PW91 run on silver (Fm-3m) finished: average DOS within approximately ±0.2 eV of the Fermi level = 0.274 states/eV per atom, average vF = 13.97 10⁵ m/s
DFT-PBEsol run on wurtzite BeTe (P63mc), -1.5% biaxial strain in the (0001) plane finished: lowest zone-center optical phonon frequency (negative if imaginary) = 65.56 cm-1, mean high-frequency relative permittivity = 7.560; vs measured: unstrained BeTe (zinc blende, F-43m): electronic permittivity = 7 (298 K, infrared reflection)
DFT-PBE run on HZO (P-4m2), ε_biax = +3% in the (001) plane, all other strains zero finished: lowest zone-center optical phonon frequency (negative if imaginary) = -75.03 cm-1, mean high-frequency relative permittivity = 5.299
DFT-PBE run on Cu2OSe (P-4m2), +1.6% biaxial strain in the (001) plane finished: average DOS within approximately ±0.2 eV of the Fermi level = 0.444 states/eV per atom, average vF = 4.715 10⁵ m/s, strain energy = 2.314 meV per atom, average in-plane stress (σxx + σyy)/2 (tensile > 0) = 1.597 GPa
PBE+D3(BJ) run on magnesium niobium telluride (Mg2NbTe2) (P6_3/mmc) finished: D_calc = 5.576 g/cm^3, average nearest-neighbor distance ⟨dNN⟩ = 2.766 Å, lattice constant a = 4.625 Å, c = 12.75 Å, avg. NN distance at the Nb site (6 neighbors) = 3.071 Å
SCAN run on CrAlO2Cl2 (Pmm2), +3% strain along the [010] axis, no transverse cell relaxation finished: electron effective mass m* = 1.47 m_0
MACE-MPA-0 (machine-learned potential) run on lanthanum scandium aluminum oxide (La2ScAlO6) (P4/mmm) finished: cell volume per atom = 12 A^3/atom
DFT-PBEsol run on anti-K2NiF4-type Ca4Sb2O, -2% (001) biaxial strain finished: cell volume per atom = 24 A^3/atom; vs measured: unstrained Ca4Sb2O (I4/mmm): volume = 25.53 Å³/atom (diffraction)